Computed values

Compound & Symmetry & Case & Functional & Remark & Result & expt. \\
\hline
RhAuSn2 & P-3m1 & - & PW91 & - & mean density of states in a window of roughly ±0.2 eV centred on EF 0.474 states/eV per atom; mean Fermi speed 7.751 10⁵ m/s & - \\
AuCuIn8 & C222 & - & WC & doubtful: the k-mesh, or the interpolation on it, may be too coarse & mean density of states in a window of roughly ±0.2 eV centred on EF 0.386 states/eV per atom & - \\
TaSnS2Se2 & P3m1 & under biaxial strain of -2.4% in the (0001) plane & PBE+D3(BJ) & - & mean density of states in a window of roughly ±0.2 eV centred on EF 0.298 states/eV per atom; average in-plane stress (tensile positive) -4.215 GPa & - \\
Mg2AuIn & Pmm2 & under biaxial strain of +1% in the (010) plane & PBE & - & mean density of states in a window of roughly ±0.2 eV centred on EF 0.336 states/eV per atom; mean Fermi speed 9.949 10⁵ m/s; average in-plane stress (tensile positive) 0.697 GPa & - \\
TaCu & Pm-3m & - & LDA & doubtful & mean density of states in a window of roughly ±0.2 eV centred on EF 0.494 states/eV per atom & - \\
C40 VSi2 & P6422 & - & PBE & - & mean density of states in a window of roughly ±0.2 eV centred on EF 0.577 states/eV per atom & - \\
L12 MgAg3 & - & - & r2SCAN+rVV10 & - & mean density of states in a window of roughly ±0.2 eV centred on EF 0.273 states/eV per atom; mean Fermi speed 12.79 10⁵ m/s & - \\
AlPN2 & Pmma & - & rev-vdW-DF2 & - & mean density of states in a window of roughly ±0.2 eV centred on EF 0.265 states/eV per atom & - \\
ScTaGa2As2 & F222 & - & PBE+SOC & - & mean density of states in a window of roughly ±0.2 eV centred on EF 0.393 states/eV per atom & - \\
purple plague (gold dialuminide) & Fm-3m & at 12 GPa & PBEsol & - & mean density of states in a window of roughly ±0.2 eV centred on EF 0.288 states/eV per atom; mean Fermi speed 10.98 10⁵ m/s & - \\
titanium & Im-3m & at 2 GPa & PBEsol & - & mean density of states in a window of roughly ±0.2 eV centred on EF 2.237 states/eV per atom; mean Fermi speed 3.016 10⁵ m/s & - \\
Hf2ZrMoC4 & C2/m & - & LDA (VWN) & - & mean density of states in a window of roughly ±0.2 eV centred on EF 0.359 states/eV per atom & - \\
Fe2CoAu & P4/mmm & - & PBEsol & - & mean density of states in a window of roughly ±0.2 eV centred on EF 1.003 states/eV per atom; mean Fermi speed 2.753 10⁵ m/s; spin polarisation near the Fermi level -67.86 %; largest atomic spin magnetic moment 2.705 Bohr magnetons & - \\
GeP2Te4 & I-4m2 & at 3 GPa & PBEsol & - & mean density of states in a window of roughly ±0.2 eV centred on EF 0.423 states/eV per atom & - \\
Ag2InSn & Cmmm & +1% biaxial strain in the (010) plane & PBE & doubtful & mean density of states in a window of roughly ±0.2 eV centred on EF 0.333 states/eV per atom & - \\
Ta2Sb & P6_3/mmc & - & PBE & - & mean density of states in a window of roughly ±0.2 eV centred on EF 0.760 states/eV per atom & - \\
β1-trinickel silicide & - & at 2.5 GPa & PBEsol & doubtful & mean density of states in a window of roughly ±0.2 eV centred on EF 0.444 states/eV per atom & - \\
simple cubic elemental tin & - & - & PBEsol & - & mean density of states in a window of roughly ±0.2 eV centred on EF 0.554 states/eV per atom; mean Fermi speed 13.36 10⁵ m/s & - \\
AgNiAl & R3m & - & r2SCAN & - & mean density of states in a window of roughly ±0.2 eV centred on EF 0.470 states/eV per atom; mean Fermi speed 5.394 10⁵ m/s & - \\
NiFe & Pm-3m & - & PBE & - & mean density of states in a window of roughly ±0.2 eV centred on EF 1.599 states/eV per atom; mean Fermi speed 2.667 10⁵ m/s; spin polarisation near the Fermi level -78.51 %; largest atomic spin magnetic moment 2.806 Bohr magnetons & NiFe (alloy, Fm-3m): ordered moment 2.6 μB (for Fe, neutron diffuse scattering) \\
Pt & Fm-3m & - & PBE & - & mean density of states in a window of roughly ±0.2 eV centred on EF 1.893 states/eV per atom; mean Fermi speed 4.097 10⁵ m/s; VRH shear modulus G 54.65 GPa; E_VRH 152.8 GPa; stiffness matrix element C11 308.0 GPa; stiffness matrix element C12 220.9 GPa & shear modulus 60.9 GPa (annealed), Young's modulus 170 GPa (fcc, 293 K), C11 347 GPa (fcc), C12 251 GPa (cubic, single crystal, 298 K) \\
HfSnVTe6 & P3m1 & - & PBE+D3(BJ) & - & mean density of states in a window of roughly ±0.2 eV centred on EF 0.589 states/eV per atom; spin polarisation near the Fermi level 42.93 %; largest atomic spin magnetic moment 1.514 Bohr magnetons & - \\
delta-tungsten mononitride & - & +1.6% biaxial strain in (0001), no Poisson relaxation & r2SCAN & - & mean density of states in a window of roughly ±0.2 eV centred on EF 0.517 states/eV per atom; mean Fermi speed 6.916 10⁵ m/s & - \\
Ni2SeTe & - & sheet, -1.2% uniaxial strain along a shortest lattice vector & rSCAN & - & mean density of states in a window of roughly ±0.2 eV centred on EF 0.855 states/eV per atom & - \\